r²SCAN gives KLaCr₂O₆ (P4/mmm) (external pressure of 4 GPa) a magnetic moment of 0.4 μB/atom.
PBE0 predicts that an atomically thin sheet of Ga₆Te₃Se₂S (+6% uniaxial strain along the shortest lattice vector) (remark: doubtful) has an electron affinity of 4.2 eV.
PBEsol predicts that Co₅Ag₂Cu (P3m1) (-0.75% equibiaxial strain in (0001)) has a volume of 12 Å³/atom.
PBE predicts that Ti₂N₂O (Cmc2₁) (uniaxial strain ∥ [100]: +2%, transverse dimensions constant) (remark: doubtful) has a hole mass (harmonic mean over directions) of 1.841 m_e.
PET-MAD-S 1.6 (machine-learned potential) predicts that YInGa₂N₄ (Pmmm) (external pressure of 15 GPa) has a volume of 11 Å³/atom.
MACE-MPA-0 (machine-learned potential) predicts that ordered Ge₀.₁Si₀.₉ (I4̄) has a volume of 21 Å³/atom.
PBEsol gives sodium chloride (P6₃/mmc) a volume of 27 Å³/atom. As measured, NaCl (Fm-3m) has a volume of 22.43 Å³/atom (diffraction).
PET-MAD-S 1.6 (machine-learned potential) predicts that InGa₂AsSb₂ (I4̄m2) (keeping the InGa₂PSb₂ lattice) has an elastic constant C44 of 35.46 GPa, a Poisson's ratio (Hill average) of 0.296, a longitudinal speed of sound in a polycrystal of 4.089 km/s, a transverse speed of sound in a polycrystal of 2.200 km/s and an elastic Debye temperature of 241.8 K.
PET-OMAD-S (machine-learned potential) gives Ga2InBAs4 (Pm) a formation energy of -0.1 eV/atom.
PBEsol predicts that MnFePtNi₅ (P4/mmm) has a density of states within about 0.2 eV of the Fermi level of 0.803 states/eV per atom, a spin polarisation near the Fermi level of -28.92 % and a largest spin moment on one atom of 3.174 μB.
PBEsol predicts that ordered SnSe₀.₅Te₀.₅ (R3̄m) (keeping the Ge₂SeTe lattice) has a mean distance to the nearest neighbour of 2.832 Å and a mean distance from the Sn site to its 6 nearest neighbours of 2.868 Å.
PW91 gives MgO (Fm-3m) (-0.75% uniaxial strain along [110]) an electron effective mass of 0.34 m_e.
r²SCAN+rVV10 predicts that ordered W₀.₂₅Mo₀.₇₅Te₂ (P6̄m2) has an electron effective mass of 0.54 m_e.
r²SCAN predicts that TiNbAlC (P-3m1) (P-3m1 order with 0% unlike pairs) has a lattice constant a of 3.079 Å, a lattice constant c of 13.86 Å, a density of 5.249 g/cm³ and a mean distance to the nearest neighbour of 2.329 Å.
revPBE predicts that ZrAgZnC₂ (I4̄m2) (-0.8% equibiaxial strain in (001)) has a volume of 19 Å³/atom.
PBE predicts that In₇P₃Sb₄ (Imm2) (+0.5% [100] uniaxial strain) has an energy relative to the unstrained cell of 0.134 meV/atom and a uniaxial stress, positive in tension of 0.285 GPa.
r²SCAN predicts that BaZrSe3 (Pnma) has a bulk modulus of 46 GPa.
PET-OMat-S (machine-learned potential) gives PbSnSSe (Pmm2) (-2.25% equibiaxial strain in (001)) an energy relative to the unstrained cell of 6.816 meV/atom and a mean in-plane stress, positive in tension of -1.821 GPa.
PBEsol gives ordered Sn₀.₂₅Si₀.₇₅O₂ (P3) (+1.5% equibiaxial strain in (0001)) an energy relative to the unstrained cell of 0.793 meV/atom and a mean in-plane stress, positive in tension of 0.833 GPa.
MACE-MPA-0 (machine-learned potential) predicts that defect chalcopyrite cadmium gallium telluride has a volume of 34 Å³/atom. In experiments on it, the volume is 31.32 Å³/atom (diffraction).
PBE predicts that MnFe₂Cu₂In (Cmc2₁) has a largest spin moment on one atom of 3.540 μB.
PET-OMat-S+D3(BJ) (machine-learned potential) gives MoSeTe (P6̄m2) a lowest optical phonon at the zone centre (negative if imaginary) of 27.59 cm⁻¹.
PBEsol predicts that Y2TaNbO8 (C2) has a lowest optical phonon at the zone centre (negative if imaginary) of 124.2 cm⁻¹.
r²SCAN predicts that ScGaO₃ (R32) (-2.4% equibiaxial strain in (0001)) has an energy relative to the unstrained cell of 16.15 meV/atom and a mean in-plane stress, positive in tension of -10.31 GPa.
rev-vdW-DF2 gives Sc₂Ge₂Te₅ (P3̄m1) (-1.6% equibiaxial strain in (0001)) a lattice constant a of 4.102 Å, a lattice constant c of 17.25 Å, a density of 5.766 g/cm³, a mean distance to the nearest neighbour of 2.901 Å, a shortest distance from Sc to its first shell of neighbours of 2.831 Å and a longest distance from Sc to its first shell of neighbours of 3.048 Å.
r²SCAN predicts that titanium aluminum carbide 312 MAX phase (-1% equibiaxial strain in (0001)) (remark: doubtful: the average over energy may be far from the value at the Fermi level itself, and can even change the other way) has a density of states within about 0.4 eV of the Fermi level of 0.304 states/eV per atom.
PBE0@PBE predicts that Li2TaNbO6 (R3) has a calculated band gap of 6.7 eV.
r²SCAN predicts that SiGe (P63/mmc) has a volume of 18 Å³/atom.
PET-MAD-S 1.6 (machine-learned potential) predicts that TaNb₂C₃ (Immm) has a lowest optical phonon at the zone centre (negative if imaginary) of 60.81 cm⁻¹.
PBEsol predicts that CoNiSi₄ (P4/mmm) (-4.5% equibiaxial strain in (001)) (remark: without LO-TO splitting) has a highest zone-center phonon of 450 cm-1.
PBE gives ordered In₀.₂₅Ga₀.₂₅Sc₀.₅N (P4̄2m) a static dielectric constant of 13.
r²SCAN gives Cs3KRb2Cl3Br3 (Cmm2) (remark: doubtful) a hole mass (harmonic mean over directions) of 1.704 m_e.